Computed values

Cs3RbCl4 (space group Im-3m) by vdW-DF-cx => cell volume per atom 31.8 Å³ per atom
C16 Zr2Fe by PBEsol => density of states within about 0.2 eV of the Fermi energy 1.007 states/eV per atom
AlSb(1 1 0) surface, 13.1 Å thick film by PBEsol => electron affinity χ 4.28 eV; vs experiment: electron affinity 3.65 eV (single crystal, (110) face, photoelectric threshold minus gap)
Ru(0001) surface, 12.9 Å thick film by RPBE => computed band gap 0.00 eV; vs experiment: bulk Ru (P63/mmc): band gap 0 eV (a metal, no gap)